First-principles data

## Rh₄Cr(110) in I4/m, tetragonal, 8.4 Å film
DFT-r2SCAN results
remark: doubtful
computed bandgap: 0.00 eV

## Co₅FeMn₆(001) in Immm, orthorhombic, 5.9 Å film
PBEsol+DMFT results
computed bandgap: 0.00 eV

## In₅NiPd₆(001) in Immm, orthorhombic, 6.5 Å film
DFT (LDA) results
DOS within ~0.2 eV of EF: 0.490 states/eV per atom

## InCuS₂(010) in Pnma, orthorhombic, 9.5 Å film
DFT-HSE06 results
EA: 4.42 eV
expt.: InCuS2 (chalcopyrite, I-42d): electron affinity 4.04 eV

## LaPtGe3 in P2/m, Al substituting for Ge (site 2 of 3), 16.7% Al
DFT-PBEsol results
DOS within ~0.4 eV of EF: 0.405 states/eV per atom

## Zn₂MgSrGe₂, (11-20)-oriented slab, about 9 Å thick (on the ordered crystal's own axes), with Ag for the outermost Zn
DFT-PBEsol results
DOS within ~0.2 eV of EF: 0.444 states/eV per atom

## KPO₂H₂ in C2/c, monoclinic, germanium-on-phosphorus substitution, 1 in 4
HISS results
remark: doubtful: this method may have relaxed the cell to another structure than the given one
computed width of the largest electronic gap close to EF: 3.979 eV
computed HOMO-LUMO energy gap ΔEHL: 3.136 eV
maximum local spin moment: 0.466 Bohr magnetons

## Ge₂SeTe in R3m, rhombohedral
MACE-MPA-0 (machine-learned potential) results
B0: 30 GPa
expt.: Ge2SeTe (alloy, R3m): bulk modulus 43 GPa (synchrotron powder XRD in a diamond anvil cell)

## Ca₂O₂Cl₃(010) in C2/m, monoclinic, 8.0 Å film
DFT-r2SCAN results
mean nearest-neighbor separation: 2.181 angstrom
vertical distance between the film's topmost and bottommost nuclei: 6.918 angstrom
minimum atomic pair distance r_min: 1.322 angstrom

## YC₃O₆H₃ in R3m, rhombohedral, nitrogen-on-oxygen substitution (2-fold site), 1 in 12
DFT-PBEsol results
substitution energy E_sub: 4.23 eV

## MoBaSbO₆(11-20) in P312, trigonal, 8.1 Å film
r2SCAN+D3(BJ)-ATM results
surface energy: 0.67 J m⁻²

## Sb₂ScAlO₆ in R3m, rhombohedral
DFT-PBEsol results
arithmetic mean of the Voigt and Reuss shear moduli: 40.00 GPa
E_Hill: 105.8 GPa
elastic modulus C11: 207.1 GPa
elastic modulus C12: 97.61 GPa
elastic modulus C13: 39.49 GPa
elastic modulus C33: 154.4 GPa

## BaAu2GaAl in I-4m2, neutral Al-on-Ba antisite, 25-atom cell
r2SCAN+SOC results
DOS within ~0.4 eV of EF: 0.436 states/eV per atom

## InNiRhMg in F-43m, cubic
DFT-PBEsol results
DOS within ~0.4 eV of EF: 0.442 states/eV per atom

## V5FeC2 in Pmn21
r2SCAN+rVV10 results
mean atomic volume: 10.4 Å³ per atom

## CuIrO₄ in I4₁md, tetragonal, neutral iridium monovacancy, 24-atom cell, from the pure elements
DFT (LDA) results
remark: doubtful: it includes the strain energy of another functional's geometry
defect formation enthalpy ΔHf: 7.93 eV